First-principles data

- Ga1 Se1 Te1 Tl1 in Fmmm, +1% uniaxial strain along [100]: HSE06@PBE theoretical band gap 0.88 eV
- Al5 Cu1 Mo1 W1 in P4/mmm, -3% biaxial strain in the (110) plane: GGA-PBE (remark: doubtful) density of states within about 0.2 eV of the Fermi level 0.123 states/eV per atom
- In5AlP4As2 in Cm: r²SCAN+D3(BJ)-ATM volume 25.4 Å³/atom
- Ge2 Mg1 Se5 Sn1 in P3m1: LDA (remark: doubtful) density of states within about 0.2 eV of the Fermi level 0.237 states/eV per atom
- B2 AlCo in Pm3̄m: r²SCAN bulk modulus 200 GPa; vs observed: bulk modulus = 162 GPa
- MgZnO2 in P4/mmm, -0.75% biaxial strain in the (100) plane: GLLB-SC theoretical band gap 3.08 eV; vs observed: Mg0.5Zn0.5O (alloy): band gap = 4.5 eV (film)
- Ge3 N8 Si2 Sn1 in Pm, +4.5% shear strain between [001] and [010]: r²SCAN+rVV10 mean electron mass 0.31 m_e
- PbTe (lead telluride) in P6₃/mmc, -3% biaxial strain in the (0001) plane: GFN1-xTB (tight binding) volume 29.4 Å³/atom; vs observed: unstrained PbTe (Fm-3m): volume = 33.36 Å³/atom (120 K, diffraction)